First-principles data

Bi2CmO4Cl [P4/mmm]
functional: r2SCAN
mean atomic volume: 17 Å3/atom

Ac2CuGaO6 [P4/mmm]
functional: r2SCAN
mean atomic volume: 12 Å3/atom

K2PuF7 [C2/c]
functional: r2SCAN
mean atomic volume: 15 Å3/atom

Y2Cu4GaAl3 [P-4m2]
functional: r2SCAN
mean atomic volume: 17 Å3/atom

CsCu2GeF8 [C2/m]
functional: r2SCAN
mean atomic volume: 15 Å3/atom

SrAu2Si2 [P4/nmm]
functional: r2SCAN
mean atomic volume: 20 Å3/atom
experiment: SrAu2Si2 (I4/mmm): volume = 19.36 Å³/atom (diffraction)

NaPaBr4 [C2/m]
functional: r2SCAN+rVV10
mean atomic volume: 32 Å3/atom

Zn2Ga3Sn [Cmcm]
functional: r2SCAN
mean atomic volume: 18 Å3/atom